First-principles data

Q: What does r2SCAN+U give for ZrV2O5 (space group P2_1/c, #14)?
A: The largest atomic moment is 1.49 μB, the magnetisation is 0.00 T and the lead of parallel spins over the best other order is -9 meV per magnetic atom.

Q: What does r2SCAN meta-GGA give for Ba2V2Se5 (space group P-1, #2) (remark: the magnetic order is undecided)?
A: The largest atomic moment is 2.03 μB, the magnetisation is 0.19 T, the size of the spin polarisation at Fermi level is 94 % and the lead of parallel spins over the best other order is 0.0 meV per magnetic atom.

Q: What does r2SCAN meta-GGA give for Ba2NiTaO6 (space group Fm-3m) (remark: the magnetic order is undecided)?
A: The largest atomic moment is 1.62 μB and the magnetisation is 0.09 T.

Q: What does r2SCAN+U give for Sr3Cu4Tc2O9 (space group Cmme, #67)?
A: The largest atomic moment is 1.46 μB, the magnetisation is 0.00 T, the size of the spin polarisation at Fermi level is 0.00 % and the lead of parallel spins over the best other order is -126 meV per magnetic atom.

Q: What does r2SCAN meta-GGA give for Mn2TlAs2 (space group I4/mmm, #139)?
A: The largest atomic moment is 3.80 μB, the magnetisation is 0.00 T, the size of the spin polarisation at Fermi level is 0.00 % and the lead of parallel spins over the best other order is -211 meV per magnetic atom.

Q: What does r2SCAN meta-GGA give for K2MnH4 (space group Pnma, #62)?
A: The largest atomic moment is 3.37 μB, the magnetisation is 0.00 T and the lead of parallel spins over the best other order is -31 meV per magnetic atom.

Q: What does r2SCAN meta-GGA give for SrLa2CuO5 (space group Pnma, #62)?
A: The largest atomic moment is 0.60 μB, the magnetisation is 0.00 T and the lead of parallel spins over the best other order is -10 meV per magnetic atom.

Q: What does r2SCAN+U give for hexagonal FeInO3 (space group P6_3/mmc, #194)?
A: The largest atomic moment is 3.84 μB, the magnetisation is 0.00 T and the lead of parallel spins over the best other order is -189.7 meV per magnetic atom.

Q: What does r2SCAN+rVV10 give for Ni4Bi2S (space group Cmcm, #63) (remark: the magnetic order is undecided)?
A: The largest atomic moment is 0.39 μB, the magnetisation is 0.00 T, the size of the spin polarisation at Fermi level is 0.00 % and the lead of parallel spins over the best other order is -4 meV per magnetic atom.

Q: What does r2SCAN meta-GGA give for RbN (space group P-1, #2)?
A: The largest atomic moment is 0.15 μB, the magnetisation is 0.00 T, the size of the spin polarisation at Fermi level is 0.00 % and the lead of parallel spins over the best other order is -12.5 meV per magnetic atom.

When CoO (Fm-3m) is measured, the ordered moment is 3.864 μB (for Co, 100 K, neutron powder diffraction).
Task: estimate the r2SCAN+U result for CoO (space group P42/mmc).
Answer: largest atomic moment 2.54 μB, magnetisation 0.00 T and lead of parallel spins over the best other order -57 meV per magnetic atom

Q: What does r2SCAN+U+rVV10 give for Co2Sb2O5 (space group P21/c)?
A: The largest atomic moment is 2.48 μB, the magnetisation is 0.00 T and the lead of parallel spins over the best other order is -56 meV per magnetic atom.

Q: What does r2SCAN meta-GGA give for Zr3Cu5 (space group I4/mmm, #139)?
A: The largest atomic moment is 0.28 μB, the magnetisation is 0.11 T, the size of the spin polarisation at Fermi level is 26 % and the lead of parallel spins over the best other order is 5 meV per magnetic atom.

Task: estimate the r2SCAN meta-GGA result for RhPd2 (space group I4/mmm, #139) (remark: the magnetic order is undecided).
Answer: largest atomic moment 0.42 μB, magnetisation 0.22 T, size of the spin polarisation at Fermi level 35 % and lead of parallel spins over the best other order 0.0 meV per magnetic atom

Q: What does r2SCAN+rVV10 give for NbCo3P2 (space group Pm, #6)?
A: The largest atomic moment is 1.45 μB, the magnetisation is 0.39 T, the size of the spin polarisation at Fermi level is 64 % and the lead of parallel spins over the best other order is 6 meV per magnetic atom.

Task: estimate the r2SCAN meta-GGA result for LaYIrO5 (space group C2/m, #12).
Answer: largest atomic moment 0.86 μB, magnetisation 0.00 T and lead of parallel spins over the best other order -35.6 meV per magnetic atom

In experiments on Co0.5Ni0.5 (alloy, Fm-3m), the saturation moment per atom is 1.14 μB. In experiments on CoNi (alloy, Fm-3m), the ordered moment is 1.8 μB (for Co, neutron diffuse scattering).
Q: What does DFT (PBEsol) give for CoNi (space group P-3m1, #164)?
A: The largest atomic moment is 1.69 μB, the magnetisation is 1.26 T, the size of the spin polarisation at Fermi level is 72 % and the lead of parallel spins over the best other order is 11 meV per magnetic atom.

Task: estimate the r2SCAN meta-GGA result for MnAuSi2 (space group P4/mmm, #123).
Answer: largest atomic moment 0.80 μB, magnetisation 0.01 T, size of the spin polarisation at Fermi level 2 % and lead of parallel spins over the best other order -13 meV per magnetic atom

Q: What does r2SCAN meta-GGA give for Fe3Pd (space group Fm-3m, #225)?
A: The largest atomic moment is 3.17 μB, the magnetisation is 2.08 T, the size of the spin polarisation at Fermi level is 57 % and the lead of parallel spins over the best other order is 172 meV per magnetic atom.

Q: What does r2SCAN meta-GGA give for HfTiMnC (space group I4mm)?
A: The largest atomic moment is 2.55 μB, the magnetisation is 0.34 T, the size of the spin polarisation at Fermi level is 55 % and the lead of parallel spins over the best other order is 95 meV per magnetic atom.

Task: estimate the r2SCAN meta-GGA result for Mn4IrTe5 (space group P6_3/mmc, #194) (remark: the magnetic order is undecided).
Answer: largest atomic moment 4.37 μB, magnetisation 0.00 T, size of the spin polarisation at Fermi level 0.00 % and lead of parallel spins over the best other order -81 meV per magnetic atom

Task: estimate the r2SCAN meta-GGA result for Hf2Mn4Zn3C3 (space group C2/m, #12).
Answer: largest atomic moment 2.62 μB, magnetisation 0.00 T, size of the spin polarisation at Fermi level 0.00 % and lead of parallel spins over the best other order -46.4 meV per magnetic atom

Task: estimate the DFT (PBEsol) result for Mg4Ti3VN8 (space group R-3m, #166) (remark: the magnetic order is undecided).
Answer: largest atomic moment 0.25 μB, magnetisation 0.00 T, size of the spin polarisation at Fermi level 0.00 % and lead of parallel spins over the best other order -1 meV per magnetic atom

Q: What does r2SCAN meta-GGA give for Co2RhSi (space group Pnma, #62)?
A: The largest atomic moment is 1.68 μB, the magnetisation is 0.00 T, the size of the spin polarisation at Fermi level is 0.00 % and the lead of parallel spins over the best other order is -49 meV per magnetic atom.

Task: estimate the r2SCAN+rVV10 result for Cu2O3 (space group R-3c).
Answer: largest atomic moment 0.83 μB, magnetisation 0.00 T and lead of parallel spins over the best other order -136.8 meV per magnetic atom

Q: What does r2SCAN meta-GGA give for LuMnAl (space group Imma)?
A: The largest atomic moment is 3.66 μB, the magnetisation is 0.00 T, the size of the spin polarisation at Fermi level is 0.00 % and the lead of parallel spins over the best other order is -56.3 meV per magnetic atom.

Task: estimate the r2SCAN+U result for FrFe2Cl7 (space group P-1).
Answer: largest atomic moment 3.99 μB, magnetisation 0.00 T and lead of parallel spins over the best other order -19 meV per magnetic atom

Task: estimate the r2SCAN+rVV10 result for Co2NbTe6 (space group P-3m1) (remark: the magnetic order is undecided).
Answer: largest atomic moment 0.60 μB, magnetisation 0.00 T, size of the spin polarisation at Fermi level 0.00 % and lead of parallel spins over the best other order -1 meV per magnetic atom

Task: estimate the r2SCAN+rVV10 result for Y4TiSb5 (space group Pmma).
Answer: largest atomic moment 1.04 μB, magnetisation 0.05 T, size of the spin polarisation at Fermi level 15 % and lead of parallel spins over the best other order 4 meV per magnetic atom

Q: What does HSE06 hybrid DFT give for Sr2RuO5 (space group C2/c, #15)?
A: The largest atomic moment is 0.96 μB, the magnetisation is 0.00 T and the lead of parallel spins over the best other order is -6 meV per magnetic atom.

Task: estimate the r2SCAN+rVV10 result for Ag2Ta2Se5 (space group P2_1/m, #11).
Answer: largest atomic moment 0.39 μB, magnetisation 0.00 T and lead of parallel spins over the best other order -33 meV per magnetic atom

Q: What does r2SCAN+rVV10 give for MnSc2HfSe6 (space group R3)?
A: The largest atomic moment is 4.35 μB, the magnetisation is 0.00 T and the lead of parallel spins over the best other order is -3 meV per magnetic atom.